Calculated properties

optB88-vdW gives Y₅N₄ [R3̄m, No. 166] (remark: doubtful: it includes the strain energy of another functional's geometry) a formation energy of -1.82 eV per atom. HISS gives ZnTl₂SnSb₄ [I4̄2m, No. 121] a volume of 33.5 Å³ per atom. PBEsol predicts that PbZn₃O₄ [P4̄m2, No. 115] has a formation energy of -1.29 eV per atom. LDA predicts that Sc₃C₂ [P3̄m1, No. 164] has a formation energy of -0.50 eV per atom. SCAN gives Sr₂Ir₂AlSi [P4mm, No. 99] a density of states within about 0.2 eV of the Fermi level of 0.473 states/eV per atom. PBEsol+D3 predicts that chalcopyrite CuBSe2 [I-42d] (-3% uniaxial strain along [001]) has a volume of 16.4 Å³ per atom. MACE-MPA-0 (machine-learned potential) predicts that Rb₂Ag₂TiSe₄ [C222, No. 21] (remark: without LO-TO splitting) has a highest zone-center phonon frequency of 288 cm⁻¹. PBEsol gives Si₃GeC₆ [Cm, No. 8] (biaxial ε∥ = +1.5%, (100) plane) a volume of 10.3 Å³ per atom. HSE06 predicts that Ga₄AlP₄Sb [Imm2, No. 44] has a formation energy of -0.45 eV per atom. HSE06 gives BeZn₃Te₄ [I4̄2m, No. 121] (+2% biaxial strain parallel to (001), zero out-of-plane strain) a calculated smallest direct gap of 2.486 eV. PBEsol gives GaGeO₃ [P3̄1m, No. 162] ([112̄0] axis strained uniaxially by -3.6%) an energy relative to the unstrained cell of 10.76 meV/atom and a uniaxial stress, positive in tension of -7.491 GPa. TM predicts that PdIn [Pm-3m] (+2% biaxial strain in the (111) plane) has a density of states within about 0.2 eV of the Fermi level of 0.338 states/eV per atom, a mean Fermi velocity of 10.32 10⁵ m/s, an energy relative to the unstrained cell of 9.400 meV/atom and a mean in-plane stress, positive in tension of 4.691 GPa. r2SCAN gives YRhH6 [R-3m] a mean electron effective mass of 0.54 electron masses. PBEsol predicts that Ca2LaTaO6 [C2/m] has a calculated band gap of 3.41 eV. r2SCAN predicts that Au₃Cu₂Ag [C2/m, No. 12] (remark: doubtful: the cell and its end members may not have kept one structure) has an energy of mixing from AuCu and AuAg in the P4/mmm structure of 35.80 meV/atom. r2SCAN predicts that SrCuBi [P6₃/mmc, No. 194] has a lowest optical phonon at the zone centre (negative if imaginary) of 51.05 cm⁻¹. r2SCAN gives WNb₅ [Cmmm, No. 65] a calculated band gap of 0.00 eV. HSE06 predicts that TlAlS₂ [C2/c, No. 15] (remark: doubtful: it relaxed to a cell whose proportions differ from the given one's by over 8%) has a volume of 28.0 Å³ per atom. PET-OMat-S+D3(BJ) (machine-learned potential) gives GeSi7C8 [R3m] a volume of 10.5 Å³ per atom. MACE-MPA-0 (machine-learned potential) gives CaLaRu2Sn2 [P4mm] a formation energy of -0.46 eV per atom. PBEsol gives Yb2BiTe [R-3m] (remark: without LO-TO splitting) a highest zone-center phonon frequency of 121 cm⁻¹. r²SCAN+D3(BJ) gives Rb₂VF₄ [I4/mmm, No. 139] (biaxial ε∥ = -0.5%, (001) plane) a net magnetic moment of 0.00 μB per atom. HSE06 predicts that In₄BSb₅ [Imm2, No. 44] (biaxial ε∥ = +1%, (001) plane) has an energy relative to the unstrained cell of 1.477 meV/atom and a mean in-plane stress, positive in tension of 0.753 GPa. HSE06 gives MoAu3 [Pmmn] (remark: doubtful) a formation energy of 0.34 eV per atom. HSE06 gives In₅P₃As₂ [I4̄m2, No. 119] a calculated band gap of 0.94 eV. Experiment gives In5P3As2 (alloy, F-43m) a band gap of 0.93 eV (film, 4 K, photoluminescence). TASK gives Ba₂LaRuO₆ [R3̄, No. 148] (under uniaxial strain of +2% in the [0001] direction, other dimensions fixed) (remark: not the ground state) a net magnetic moment of 0.30 μB per atom. LDA predicts that VMo [Cmm2, No. 35] has a calculated band gap of 0.00 eV. r2SCAN gives MnAu₂ [I4/mmm, No. 139] (remark: without LO-TO splitting) a highest zone-center phonon frequency of 177 cm⁻¹. PBEsol gives Cs₂TlTaSe₄ [I4̄2m, No. 121] a calculated smallest direct gap of 2.410 eV. PBEsol gives BaCdAgGe2 [I-4m2] a lowest optical phonon at the zone centre (negative if imaginary) of 49.74 cm⁻¹, a resistivity from phonons at 300 K (in the basal plane) of 22.79 μΩ cm, a resistivity from phonons at 300 K (along c) of 21.14 μΩ cm, an electron-phonon coupling constant λ of 0.400 and an electrons' mean free path at 300 K of 9.987 nm. HISS predicts that IrGe [P213] (remark: without LO-TO splitting) has a highest zone-center phonon frequency of 234 cm⁻¹. MS-PBEl predicts that Pt₅Cu [P4/mmm, No. 123] has a volume of 14.3 Å³ per atom.